First-principles data

1. Cs3Co2O5 (P212121): hybrid DFT (HSE06) calculated minimum direct energy gap 2.77 eV, density 4.77 g/cc
2. CrCl3 (C2/m): r2SCAN+U+rVV10 calculated minimum direct energy gap 2.66 eV; vs experimental value: optical gap 3.1 eV (monoclinic layered, optical transmission)
3. monoclinic LaNbO4: hybrid DFT (HSE06) calculated minimum direct energy gap 5.43 eV; vs experimental value: band gap 4.35 eV (monoclinic fergusonite, powder, UV-vis diffuse reflectance)
4. Na2HgO2 (I4/mmm): DFT-PBE calculated minimum direct energy gap 1.94 eV
5. KNpO3 (Pm-3m): DFT (r2SCAN) calculated minimum direct energy gap 0.90 eV
6. Be2AsI (C2/m): hybrid DFT (HSE06) calculated minimum direct energy gap 2.79 eV
7. SrCuN (Pnma): hybrid DFT (HSE06) calculated minimum direct energy gap 1.16 eV
8. BiN (P4/nmm): hybrid DFT (HSE06) calculated minimum direct energy gap 0.42 eV
9. PbEuSe2 (R-3m): r2SCAN+rVV10 calculated minimum direct energy gap 0.07 eV
10. FeAlCl6 (R3): r2SCAN+rVV10 calculated minimum direct energy gap 1.56 eV
11. NaBi(BO3)2 (R-3): hybrid DFT (HSE06) calculated minimum direct energy gap 3.65 eV
12. LiGaSnS4 (I-4): HSEsol calculated minimum direct energy gap 3.40 eV, density 3.38 g/cc
13. Hf4Ta2O13 (P1): hybrid DFT (HSE06) calculated minimum direct energy gap 5.12 eV, density 10.68 g/cc
14. GaAsO3 (Pnma): hybrid DFT (HSE06) calculated minimum direct energy gap 3.83 eV
15. MnV2O5 (P-1): r2SCAN+U calculated minimum direct energy gap 0.58 eV
16. NaYS2 (C2/m): DFT (r2SCAN) calculated minimum direct energy gap 2.73 eV
17. TlCuTe (Pnma): hybrid DFT (HSE06) calculated minimum direct energy gap 1.36 eV
18. TlBiSe2 (R-3m): hybrid DFT (HSE06) calculated minimum direct energy gap 0.49 eV
19. GdLuO3 (R-3): DFT-PBE calculated minimum direct energy gap 3.52 eV
20. B4PS3 (P2/m): hybrid DFT (HSE06) calculated minimum direct energy gap 2.86 eV, density 2.67 g/cc, energy above the convex hull of competing phases 62 meV/atom
21. Cs2UO2Br4 (P2_1/c): hybrid DFT (HSE06) calculated minimum direct energy gap 3.45 eV
22. HgCdAsBr (Pmma): hybrid DFT (HSE06) calculated minimum direct energy gap 1.99 eV
23. SrB4O7 (Pmn2_1): hybrid DFT (HSE06) calculated minimum direct energy gap 9.59 eV
24. AgAlS2 (P3m1): hybrid DFT (HSE06) calculated minimum direct energy gap 2.95 eV; vs experimental value: AgAlS2 (I-42d): band gap 3.13 eV (single crystal, room-temperature gap)